## Hf7ZrO16 (P1)
r²SCAN0 results
volume per atom: 11.4 Å³/atom

## CsCl-type iron monosilicide
DFT (r2SCAN) results
volume per atom: 10.1 Å³/atom

## AuReNb₆ (Pm3̄)
DFT (r2SCAN) results
volume per atom: 17.5 Å³/atom

## RuTaSb (F4̄3m)
r²SCANh results
volume per atom: 19.2 Å³/atom

## PdCo₂S₄ (Fd3̄m)
DFT (r2SCAN) results
volume per atom: 15.5 Å³/atom

## CaPt3O6 (Cmmm)
r²SCAN+rVV10 results
volume per atom: 11.8 Å³/atom

## LiPr2(CN2)2F3 (C2/c)
DFT (r2SCAN) results
volume per atom: 12.3 Å³/atom

## MgZnTeSe (R3m)
r²SCAN+rVV10 results
volume per atom: 27.3 Å³/atom

## CdCa₂Se₃ (Cc)
r²SCAN+rVV10 results
volume per atom: 32.6 Å³/atom

## orthorhombic copper monoselenide
DFT (r2SCAN) results
volume per atom: 19.6 Å³/atom
lab value: CuSe (P63/mmc): volume = 19.31 Å³/atom (diffraction)

## Ba3Sm2WO9 (P-3m1)
DFT (r2SCAN) results
volume per atom: 16.3 Å³/atom

## Fe₄Zr₅As₄ (R3m)
DFT (r2SCAN) results
volume per atom: 17.4 Å³/atom

## Ti4CO (P-3m1)
DFT (r2SCAN) results
volume per atom: 12.6 Å³/atom

## Pd₂NiAgO₆ (C2/m)
DFT (r2SCAN) results
volume per atom: 13.1 Å³/atom

## Pd₆La₂P₃ (P6̄2m)
DFT-PBEsol results
volume per atom: 17.6 Å³/atom

## Zn₂Cu₈Si (C2/m)
DFT (r2SCAN) results
volume per atom: 11.8 Å³/atom